Computed values

formula & space group & method & K_0 [GPa] & expt. \\
\hline
Be₂InSi₂N₅ & No. 5 & r²SCAN & 207 & - \\
AcAl₄ & No. 187 & r²SCAN & 66 & - \\
FeRh & No. 129 & r²SCAN & 205 & - \\
Ti₂ON & No. 194 & r²SCAN & 255 & - \\
ZnInO(PO₄) & No. 15 & r2SCAN+rVV10 & 151 & - \\
ScHf3P4 & Pm-3m & r2SCAN+rVV10 & 143 & - \\
Mg₃Ta₄O₁₂F₂ & No. 14 & r²SCAN & 163 & - \\
NaInSe₂ & No. 166 & r²SCAN & 44 & - \\
TaC & No. 194 & r²SCAN & 338 & TaC (Fm-3m): bulk modulus = 344 GPa (room-temperature experiment of Brown et al. 1966) \\
NiPd7In2Al2 & Pm & r2SCAN+rVV10 & 165 & - \\
NaNiAsO₄ & No. 148 & r2SCAN+U & 79 & - \\
Ba₂Sc₂(B₂O₅)(BO₃)₂ & No. 14 & r²SCAN & 103 & - \\
NaScHf2S6 & C2/m & r²SCAN & 31 & - \\
Hf₂Zr₂NbC₄N & No. 194 & r²SCAN & 256 & - \\
Ga3AsS3 & Cm & r2SCAN+rVV10 & 50 & - \\
Ti₅Pd₂₅Te₈ & No. 87 & GGA-PBEsol & 52 & - \\